First-principles data

* Mn2Ge (F-43m): r2SCAN maximum magnetic moment on an individual atom 3.68 μB, μ_0M_s 0.07 T, absolute spin polarisation at the Fermi level 33 %
* Li₂Ni₃RuO₈ (P1̄): r²SCAN+U average volume per atom 10.0 Å³/atom
* Li₃SCl (R3c): r2SCAN formation energy from the elements -1.65 eV per atom
* Mg₃Rh (Cmcm): r2SCAN formation energy from the elements -0.31 eV per atom
* Ac₂MnPtO₆ (Fm3̄m): r²SCAN+U calculated min. direct gap 1.87 eV
* NaReO₄ (P6₄22): PBE formation energy from the elements -1.87 eV per atom [lab value: NaReO4 (I41/a): formation enthalpy -249.4 kcal/mol (298 K)]
* Na₆Ni₃O₁₀ (C2/m): r2SCAN net spin moment 0.11 μB/atom
* Mg(OH)₂·H₂O (Cc): r2SCAN formation energy from the elements -1.53 eV per atom
* Zr₂I₃Br₃ (P6̄2m), no spin: HSEsol calculated bandgap 0.97 eV
* Ir₃CuSn₄ (I4̄2m): r2SCAN net spin moment 0.00 μB/atom
* Na4AgVCl8 (Cmmm): r²SCAN+rVV10 (remark: the magnetic order is undecided) net spin moment 0.00 μB/atom
* HgIn₂S₄ thiospinel: HSE06 calculated min. direct gap 1.70 eV [lab value: smallest direct gap 1.75 eV (optical reflection)]
* Li₂EuAlO₄ (I4̄2m): r2SCAN maximum magnetic moment on an individual atom 5.97 μB, μ_0M_s 0.83 T, energetic preference for ferromagnetism over the lowest-lying alternative ordering 2 meV per magnetic atom
* Ra₂LaTaO₆ (C2/m): r²SCANh net spin moment 0.00 μB/atom
* GdMgAu (P6̄2m): r²SCAN+rVV10 (remark: the magnetic order is undecided) net spin moment 2.60 μB/atom
* LiHS (Pnma): r2SCAN net spin moment 0.00 μB/atom